DFT results

1. K2Be2PAs (space group P-6m2): DFT (PBEsol) elastic stiffness c13 9.05 GPa, elastic stiffness c33 71.46 GPa, elastic stiffness c44 20.95 GPa, polycrystalline Poisson's ratio ν (Hill average) 0.196, polycrystalline longitudinal elastic wave velocity vl 5.878 km s⁻¹, transverse elastic wave velocity in the polycrystal 3.613 km s⁻¹
2. Li₂CaOTe (space group No. 123): DFT (PBEsol) elastic stiffness c13 23.95 GPa, elastic stiffness c33 142.5 GPa, elastic stiffness c44 39.84 GPa, polycrystalline Poisson's ratio ν (Hill average) 0.215, polycrystalline longitudinal elastic wave velocity vl 5.331 km s⁻¹, transverse elastic wave velocity in the polycrystal 3.212 km s⁻¹
3. Ca₂PtPd intermetallic (space group No. 123): HSE12s elastic stiffness c13 49.53 GPa, elastic stiffness c33 71.80 GPa, elastic stiffness c44 26.11 GPa, polycrystalline Poisson's ratio ν (Hill average) 0.323, polycrystalline longitudinal elastic wave velocity vl 3.616 km s⁻¹, transverse elastic wave velocity in the polycrystal 1.847 km s⁻¹
4. SrCdOTe (space group No. 186): HISS elastic stiffness c13 30.49 GPa, elastic stiffness c33 66.50 GPa, elastic stiffness c44 21.54 GPa, polycrystalline Poisson's ratio ν (Hill average) 0.299, polycrystalline longitudinal elastic wave velocity vl 3.742 km s⁻¹, transverse elastic wave velocity in the polycrystal 2.004 km s⁻¹
5. lithium zinc tin telluride Li₂ZnSnTe₄ (space group No. 121): DFT (PBEsol) elastic stiffness c13 21.84 GPa, elastic stiffness c33 36.56 GPa, elastic stiffness c44 10.39 GPa, polycrystalline Poisson's ratio ν (Hill average) 0.334, polycrystalline longitudinal elastic wave velocity vl 3.006 km s⁻¹, transverse elastic wave velocity in the polycrystal 1.500 km s⁻¹
6. Ti₂Pt₂GeSi (space group No. 160): DFT-LDA elastic stiffness c13 120.5 GPa, elastic stiffness c33 307.8 GPa, elastic stiffness c44 62.93 GPa, polycrystalline Poisson's ratio ν (Hill average) 0.328, polycrystalline longitudinal elastic wave velocity vl 5.323 km s⁻¹, transverse elastic wave velocity in the polycrystal 2.693 km s⁻¹
7. NiAuIn2 (space group P-3m1): DFT (PBEsol) elastic stiffness c13 74.81 GPa, elastic stiffness c33 201.2 GPa, elastic stiffness c44 41.14 GPa, polycrystalline Poisson's ratio ν (Hill average) 0.373, polycrystalline longitudinal elastic wave velocity vl 3.651 km s⁻¹, transverse elastic wave velocity in the polycrystal 1.643 km s⁻¹
8. BeZnGe₂N₄ (space group No. 82): DFT (PBEsol) elastic stiffness c13 144.6 GPa, elastic stiffness c33 300.3 GPa, elastic stiffness c44 163.4 GPa, polycrystalline Poisson's ratio ν (Hill average) 0.244, polycrystalline longitudinal elastic wave velocity vl 7.872 km s⁻¹, transverse elastic wave velocity in the polycrystal 4.580 km s⁻¹
9. BaZnPH (space group No. 156): DFT (PBEsol) elastic stiffness c13 32.79 GPa, elastic stiffness c33 75.93 GPa, elastic stiffness c44 46.35 GPa, polycrystalline Poisson's ratio ν (Hill average) 0.216, polycrystalline longitudinal elastic wave velocity vl 4.642 km s⁻¹, transverse elastic wave velocity in the polycrystal 2.794 km s⁻¹
10. SrCO3 (space group R3m): BEEF-vdW elastic stiffness c13 24.32 GPa, elastic stiffness c33 49.16 GPa, elastic stiffness c44 19.34 GPa, polycrystalline Poisson's ratio ν (Hill average) 0.257, polycrystalline longitudinal elastic wave velocity vl 4.844 km s⁻¹, transverse elastic wave velocity in the polycrystal 2.772 km s⁻¹ [measured: SrCO3 (Pnma): longitudinal speed of sound = 5.3 km/s (isotropic average from Brillouin elastic constants), transverse speed of sound = 2.8 km/s (isotropic average from Brillouin elastic constants)]
11. LuInGa2N4 (space group I-4): DFT (PBEsol) elastic stiffness c13 134.2 GPa, elastic stiffness c33 182.2 GPa, elastic stiffness c44 87.86 GPa, polycrystalline Poisson's ratio ν (Hill average) 0.334, polycrystalline longitudinal elastic wave velocity vl 5.576 km s⁻¹, transverse elastic wave velocity in the polycrystal 2.782 km s⁻¹
12. magnesium cadmium selenide MgCd₄Se₅ (space group No. 160): HISS elastic stiffness c13 36.64 GPa, elastic stiffness c33 87.45 GPa, elastic stiffness c44 15.39 GPa, polycrystalline Poisson's ratio ν (Hill average) 0.351, polycrystalline longitudinal elastic wave velocity vl 3.877 km s⁻¹, transverse elastic wave velocity in the polycrystal 1.856 km s⁻¹
13. beryllium cadmium mercury sulfide BeCdHgS₃ (space group No. 156): DFT (PBEsol) elastic stiffness c13 51.12 GPa, elastic stiffness c33 141.6 GPa, elastic stiffness c44 19.69 GPa, polycrystalline Poisson's ratio ν (Hill average) 0.362, polycrystalline longitudinal elastic wave velocity vl 4.099 km s⁻¹, transverse elastic wave velocity in the polycrystal 1.903 km s⁻¹
14. francium rhodium fluoride Fr₂RhF₅ (space group No. 123): DFT (PBEsol) elastic stiffness c13 16.49 GPa, elastic stiffness c33 92.67 GPa, elastic stiffness c44 12.02 GPa, largest local spin magnetic moment μ_spin 0.108 μB, polycrystalline Poisson's ratio ν (Hill average) 0.278, polycrystalline longitudinal elastic wave velocity vl 2.654 km s⁻¹
15. yttrium aluminum tungsten oxide YAlWO₆ (space group No. 149): DFT (PBEsol) elastic stiffness c13 107.3 GPa, elastic stiffness c33 204.6 GPa, elastic stiffness c44 77.49 GPa, polycrystalline Poisson's ratio ν (Hill average) 0.301, polycrystalline longitudinal elastic wave velocity vl 6.538 km s⁻¹, transverse elastic wave velocity in the polycrystal 3.488 km s⁻¹
16. Ba₃OSe₂ (space group No. 164): DFT (PBEsol) elastic stiffness c13 33.51 GPa, elastic stiffness c33 75.13 GPa, elastic stiffness c44 33.18 GPa, polycrystalline Poisson's ratio ν (Hill average) 0.321, polycrystalline longitudinal elastic wave velocity vl 3.637 km s⁻¹, transverse elastic wave velocity in the polycrystal 1.866 km s⁻¹
17. VWS₂Te₂ (space group No. 156): rVV10 elastic stiffness c13 13.03 GPa, elastic stiffness c33 52.58 GPa, elastic stiffness c44 6.83 GPa, largest local spin magnetic moment μ_spin 0.702 μB, polycrystalline Poisson's ratio ν (Hill average) 0.285
18. rubidium gold chloride Rb₂AuCl (space group No. 160): DFT (PBEsol) elastic stiffness c13 10.09 GPa, elastic stiffness c33 27.98 GPa, elastic stiffness c44 9.25 GPa, polycrystalline Poisson's ratio ν (Hill average) 0.314, polycrystalline longitudinal elastic wave velocity vl 2.173 km s⁻¹, transverse elastic wave velocity in the polycrystal 1.131 km s⁻¹
19. cesium potassium sodium telluride CsKNa₂Te₂ (space group No. 99): DFT (PBEsol) elastic stiffness c13 13.56 GPa, elastic stiffness c33 24.43 GPa, elastic stiffness c44 6.40 GPa, polycrystalline Poisson's ratio ν (Hill average) 0.300, polycrystalline longitudinal elastic wave velocity vl 2.794 km s⁻¹, transverse elastic wave velocity in the polycrystal 1.493 km s⁻¹
20. titanium copper silicide TiCu₂Si (space group No. 123): DFT (PBEsol) elastic stiffness c13 117.0 GPa, elastic stiffness c33 210.8 GPa, elastic stiffness c44 82.39 GPa, direction-averaged Drude plasma frequency 4.622 eV, ab-plane unscreened plasma frequency 4.700 eV, free-carrier plasma energy in the c direction 4.461 eV
21. BaPtZnIn intermetallic (space group No. 160): DFT (PBEsol) elastic stiffness c13 35.91 GPa, elastic stiffness c33 64.46 GPa, elastic stiffness c44 13.17 GPa, direction-averaged Drude plasma frequency 3.986 eV, ab-plane unscreened plasma frequency 4.590 eV, free-carrier plasma energy in the c direction 2.353 eV
22. Sr₄Sb₂O (space group No. 107): PBEsol+D3 (remark: doubtful) elastic stiffness c13 23.13 GPa, elastic stiffness c33 88.61 GPa, elastic stiffness c44 22.47 GPa, polycrystalline Poisson's ratio ν (Hill average) 0.239, polycrystalline longitudinal elastic wave velocity vl 4.229 km s⁻¹, transverse elastic wave velocity in the polycrystal 2.477 km s⁻¹
23. GdAgGa₂Al intermetallic (space group No. 119): HSE06 hybrid DFT elastic stiffness c13 52.31 GPa, elastic stiffness c33 174.9 GPa, elastic stiffness c44 64.36 GPa, largest local spin magnetic moment μ_spin 7.168 μB, polycrystalline Poisson's ratio ν (Hill average) 0.228, polycrystalline longitudinal elastic wave velocity vl 4.662 km s⁻¹
24. Ti2InS (space group R3m): DFT (PBEsol) elastic stiffness c13 80.71 GPa, elastic stiffness c33 185.4 GPa, elastic stiffness c44 81.21 GPa, polycrystalline Poisson's ratio ν (Hill average) 0.258, polycrystalline longitudinal elastic wave velocity vl 5.782 km s⁻¹, transverse elastic wave velocity in the polycrystal 3.303 km s⁻¹